## orthorhombic Zr8Co3Cu (C222, no. 21), (010)-plane biaxial strain: -0.5%
EAM (force field) results
mean atomic volume: 18.0 Å³/atom

## orthorhombic Ca3GeO (Imma, no. 74), +1% uniaxial deformation along [100]
r²SCAN+D3(BJ)-ATM results
mean atomic volume: 20.7 Å³/atom
observed: unstrained Ca3GeO (Pm-3m): volume 21.14 Å³/atom (diffraction)